C18H16BrFO2 in P1 | r²SCAN+rVV10 | theoretical band gap: 4.06 eV
F19 O5 V6 in Cm | r²SCAN+U+rVV10 | theoretical band gap: 1.82 eV
Sn1 Zn2 in Imm2 | HSE06 | theoretical band gap: 0.00 eV
Ag1 Cl4 Li1 Sn1 in Imma | HSE06 | theoretical band gap: 3.81 eV
C₈H₆N₆O₅ in P-1 | HSE06 | theoretical band gap: 3.83 eV
Ba3 Mg1 O9 Te2 in P-3m1 | HSE06 | theoretical band gap: 0.00 eV
Ag2 Au1 Bi1 in Cmcm | HSE06 | theoretical band gap: 0.00 eV
Ca6 Mg5 Zn1 in Cmmm | r2SCAN | theoretical band gap: 0.00 eV
C1 Ce1 F1 N2 in Cmcm | HSE06 | theoretical band gap: 3.53 eV
Cd1 Ir1 O6 Sr2 in P2₁/c | HSE06 | theoretical band gap: 2.04 eV
Ag1 I4 Sc1 in P2/m | HSE06 | theoretical band gap: 1.86 eV
EuFe2P2 in I4/mmm | HSE06 | theoretical band gap: 0.00 eV; vs experimental value: band gap = 0 eV (metallic, no gap)
Al3 Br12 La1 in P3₁21 | HSE06 | theoretical band gap: 4.86 eV
N1 O2 Sr1 Ta1 in Cc | HSE06 | theoretical band gap: 2.33 eV; vs experimental value: N1 O2 Sr1 Ta1 (tetragonal perovskite, I4/mcm): band gap = 2.1 eV (powder, diffuse reflectance)
C₁₄H₉IN₂ in P-1 | HSE06 | theoretical band gap: 2.82 eV
Na2CrCl2F2 in P-1 | HSE06 | theoretical band gap: 3.78 eV
Ca1 O6 Pa1 W1 in P-31c | r2SCAN | theoretical band gap: 0.30 eV
Cu1 Gd1 S1 Sr1 Te2 in Cmcm | HSE06 | theoretical band gap: 1.14 eV
Au3 In4 K1 in P4/mmm | r2SCAN | theoretical band gap: 0.00 eV
Bi2 Pd5 Sb2 in C2/m | HSE06 | theoretical band gap: 0.00 eV
Br5 Cs2 F1 Tc1 in I4mm | HSE06 | theoretical band gap: 2.90 eV
O9 Rb6 Te2 in C2/c | HSE06 | theoretical band gap: 2.77 eV
Ag1 Cl6 Cu1 K2 in C2/m | HSE06 | theoretical band gap: 0.00 eV
Ge1 Hg1 Se4 Sr1 in Ama2 | HSE06 | theoretical band gap: 1.98 eV; vs experimental value: band gap = 2.42 eV (powder)